Simulation summary

We ran LDA on rhombohedral Cr2S3 in R-3, No. 148 (uniaxial strain ε = +2.4% along [0001]) and found that its average Poisson strain is -0.689 %. When orthorhombic W2SO9 in Cmmm, No. 65 is calculated with PBEsol (remark: doubtful: it includes the strain energy of another functional's geometry), the formation enthalpy is -1.50 eV/atom. When 3C-SiC is calculated with r2SCAN+D3(BJ), the volume per atom is 10.2 Å³/atom. In experiments on SiC (F-43m), the volume is 10.35 Å³/atom (diffraction). When trigonal InGaAlP3 in P3m1, No. 156 (ε_biax = -3% in the (0001) plane) is calculated with GW (G₀W₀@PBEsol), the computed band-gap energy is 1.56 eV. When BC8 Sn is calculated with rSCAN, the electronic density of states near the Fermi level (within about 0.2 eV) is 0.220 states/eV per atom. When B2 AuZn in Pm-3m (+1% biaxial strain in the (001) plane) is calculated with PBEsol (remark: without LO-TO splitting), the highest phonon wavenumber at q = 0 (without LO–TO splitting) is 146 1/cm. We ran LDA on tetragonal IrRh in P4/mmm, No. 123 (-2.25% biaxial strain in (001), no Poisson relaxation) and found that its electronic density of states near the Fermi level (within about 0.2 eV) is 1.080 states/eV per atom and its average vF is 6.270 10⁵ m/s. We ran LDA on cubic Ag3NbS4 in P-43m, No. 215 and found that its frequency of the lowest Γ-point optical mode (negative values denote imaginary frequencies) is 52.51 1/cm.